A (100)-oriented surface of Br$_{2}$Cl$_{2}$Cs$_{2}$Pb [#139] (8.4 Å film) was studied in HSE06, where its calculated energy gap equals 3.6 eV. The (11-20) surface of BaCa2Br6 [P-31m] (3.7 Å film) was studied in WC, where its E$_{vac}$ − E$_{VBM}$ equals 6.5 eV. $\mathrm{Mn_{In}}$ in TlSe-type In$_{0.5}$Ga$_{0.5}$Te (1 in 8) was studied in r2SCAN, where its lattice constant a equals 8.477 Å, its c-axis lattice parameter equals 6.766 Å and its relative variation of the volume per atom equals -1.849 %. Within PBEsol, Co4Se7S [R3] is found to have a formation energy from the elements of -0.4 eV atom⁻¹. Within vdW-DF2, AlB2-type B$_{2}$Ta is found to have an electronic density of states near the Fermi level (within about 0.4 eV) of 0.375 states/eV per atom. The (110) surface of Rb2KRhF6 [Fm-3m] (6.3 Å film) was studied in r2SCAN, where its E$_{vac}$ − E$_{VBM}$ equals 4.6 eV. Within r2SCAN, LaMg$_{2}$Pt$_{2}$ [#10] is found to have a lattice constant a of 4.259 Å, a lattice constant b of 4.244 Å and a c-axis lattice parameter of 5.880 Å. chalcopyrite AgAlSe2 [I-42d] was studied in DD-r2SCANH, where its calculated largest energy gap near the Fermi level equals 2.775 eV and its calculated E$_{gap}$ (HOMO-LUMO) equals 2.775 eV. Experiment gives AgAlSe2 (I-42d) a band gap of 2.55 eV. Within SCAN, rhombohedral In$_{2}$O$_{3}$ is found to have a calculated largest energy gap near the Fermi level of 1.749 eV and a calculated E$_{gap}$ (HOMO-LUMO) of 1.749 eV. Measurements on it find a band gap of 3.0 eV (corundum type, approximate). Neutral $\mathrm{V_{As}}$ in AsBa$_{2}$ [#225] (24-atom cell) was studied in r2SCAN, where its electronic density of states near the Fermi level (within about 0.4 eV) equals 0.775 states/eV per atom. A (010)-oriented surface of NbNiPZr [#11] (7.1 Å film) was studied in TM, where its electronic density of states near the Fermi level (within about 0.2 eV) equals 0.991 states/eV per atom. Within PET-OMat-S (machine-learned potential), neutral $\mathrm{Cu_{Al}}$ in AlCrCu [#129] (24-atom cell, from the pure elements) is found to have an E$_{form}$ of 1.0 eV.